Simulation summary

Task: estimate the DD-PBE0 result for KB3S5 [No. 1] (+2.4% [010] uniaxial strain).
Answer: computed band gap 4.45 eV

Task: estimate the mTASK result for MgTe [No. 136] (at 4 GPa).
Answer: computed band gap 2.42 eV
Experiment gives MgTe (zincblende, F-43m) at ambient pressure a band gap of 3.4 eV (direct, low temperature).

Task: estimate the M06-SX result for TiV2SiC4 [Pmm2].
Answer: computed band gap 0.00 eV

Task: estimate the PBE0 result for LiO [No. 62].
Answer: computed band gap 5.09 eV
In the lab, LiO (P63/mmc) shows an optical gap of 3.0 eV (powder, 295 K, UV/Vis diffuse reflectance).

Task: estimate the HSE06 hybrid DFT result for Rh4As4Te3S [No. 8].
Answer: computed band gap 0.00 eV

Q: What does HSE12s give for AlGaAsSb [R3m]?
A: The computed band gap is 0.23 eV.

Q: What does PBEsol0 give for HfPbO4 [No. 109]?
A: The computed band gap is 3.20 eV.

Q: What does HSE06 hybrid DFT give for Y3C [No. 71]?
A: The computed band gap is 0.00 eV.

Q: What does DD-PBE0 give for K2MgH3F [No. 71]?
A: The computed band gap is 6.36 eV.

Q: What does DFT (PBEsol) give for TiO3 [P63/mmc]?
A: The computed band gap is 0.00 eV.

Q: What does r2SCAN-L give for WIr2 [Cmcm]?
A: The computed band gap is 0.00 eV.

Q: What does r2SCAN+rVV10+SOC give for Ce2N2Se [No. 164] ((0001) biaxial strain, ε = -1%)?
A: The computed band gap is 1.03 eV.